Computed values

half-Heusler titanium nickel stannide | optB86b-vdW | elastic tensor component C$_{33}$ 232 GPa | elastic tensor component C$_{44}$ 67.8 GPa | elastic tensor component C$_{66}$ 67.8 GPa
orthorhombic strontium gallium sulfide [Fddd] | r2SCAN0 | static relative permittivity 8.2 [observed: static permittivity = 14 (orthorhombic)]
full-Heusler Ni$_2$HfSn | r2SCAN+D3 | atomic volume 14.9 Å³ per atom [observed: volume = 15.19 Å³/atom (diffraction)]
L12 FeNi3 [Pm-3m] | OFR2 | atomic volume 10.7 Å³ per atom [observed: volume = 11.14 Å³/atom (diffraction)]
tetragonal BaCuTeF [P4/nmm], geometry optimized with r2SCAN | GLLB-SC | calculated band gap 1.81 eV [observed: band gap = 2.3 eV (P4/nmm, 298 K, bulk)]
orthorhombic Cs$_2$Ba$_3$(P$_2$O$_7$)$_2$ [P2$_1$2$_1$2$_1$] | vdW-DF-cx | E$_{form}$ -2.72 eV atom⁻¹
orthorhombic BaV$_2$O$_5$(SeO$_3$) [Pnma] | BEEF-vdW | atomic volume 15.2 Å³ per atom [observed: volume = 14.02 Å³/atom (296 K, diffraction)]
fluorite-type plumbous fluoride | r2SCAN+rVV10 | cohesive energy (E$_c$) 4.20 eV atom⁻¹ [observed: PbF2 (PbCl2 type, Pnma): cohesive energy = 244.2 kcal/mol]
CsCl-type caesium auride [Pm-3m] | r2SCANh | a-axis length 4.289 Å [observed: a = 4.262 Å (CsCl type)]
L21 Ni$_2$HfGa | MS2 | magnetization M 0.00 μB per atom
rutile manganous fluoride | DFT-r2SCAN | a-axis length 4.869 Å | unit-cell edge length c 3.296 Å [observed: a = 4.87, c = 3.28 Å (rutile)]
triclinic niobium(V) bromide [P-1], using the r2SCAN-rVV10 relaxed structure | G0W0 from r2SCAN, plus r2SCAN's shift by spin-orbit coupling | calculated band gap 2.86 eV [observed: NbBr5 (phase not stated): band gap = 2.0 eV]
pyrite cobalt disulphide | rev-vdW-DF2 | isotropic modulus of rigidity 79.2 GPa | effective isotropic Young modulus Y 194 GPa | ν (polycrystalline) 0.223 | elastic tensor component C$_{11}$ 229 GPa | elastic tensor component C$_{12}$ 60.5 GPa | elastic tensor component C$_{13}$ 60.5 GPa
SnNb2O6 [C2/c] | DFT-PBEsol | a-axis length 17.114 Å | unit-cell edge length b 4.870 Å | unit-cell edge length c 5.566 Å | crystallographic angle β 91.52 degrees [observed: SnNb2O6 (C2/c): a = 17.12 Å (film, 20 nm, X-ray diffraction, on the paper's own axes)]
ZrPd [Cmcm] | PET-OMATPES (a learned potential that was trained on r2SCAN), at its own relaxed structure and not DFT's | atomic volume 19.0 Å³ per atom
FeAl2O4 [Fd-3m] | DFT-PBEsol | a-axis length 8.131 Å [observed: a = 8.15 Å (hercynite, spinel, 298 K, X-ray diffraction)]
alpha-Ta2C [P-3m1] | revTPSS | a-axis length 3.096 Å | unit-cell edge length c 4.928 Å [observed: a = 3.1, c = 4.94 Å (CdI2 type (C6))]
Laves phase CsBi$_2$ [Fd-3m] | PBE+D3 | a-axis length 9.678 Å [observed: a = 9.76 Å (C15 Cu2Mg type)]
orthorhombic magnesium thioindate [Imma] | r2SCAN0 | calculated minimum direct energy gap 3.07 eV
cubic cerium hexaboride [Pm-3m] | vdW-DF2 | elastic tensor component C$_{33}$ 440 GPa | elastic tensor component C$_{44}$ 86.8 GPa | elastic tensor component C$_{66}$ 86.8 GPa [observed: C44 = 81 GPa (CsCl-type)]
monoclinic potassium metasilicate [P2$_1$/c] | B3LYP (remark: it relaxed far from the starting structure) | calculated band gap 5.56 eV
hexagonal Hg$_3$AsS$_4$Cl [P6$_3$mc] | vdW-DF-cx | atomic volume 23.8 Å³ per atom
B1 lithium bromide | AM05 | calculated band gap 4.96 eV [observed: band gap = 7.9 eV]
orthorhombic RuGa$_2$ [Fddd] | DFT-HSE06 | atomic volume 13.9 Å³ per atom